Computed values

Calculations on NiYGeSi (Cmcm) with r²SCAN yield a density of 6.15 g/cm³, an energy above competing phases of -35 meV/atom, a cohesive energy of 5.17 eV/atom and a states at Fermi level of 0.33 per eV per atom.
Calculations on La3HgO (Imma) with r2SCAN+rVV10 yield a net magnetic moment of 0.0 μB per atom.
When MgBaF4 (Cmc21) is measured, the optical gap is 9.5 eV (absorption onset from transmission and excitation spectra). With HSE06, we obtain for MgBaF₄ (Cmc2₁) a theoretical least direct gap of 9.47 eV.
Calculations on ordered Mg₀.₇₅Cd₀.₂₅O (Pm3̄m) with HSE06 yield a theoretical least direct gap of 4.80 eV.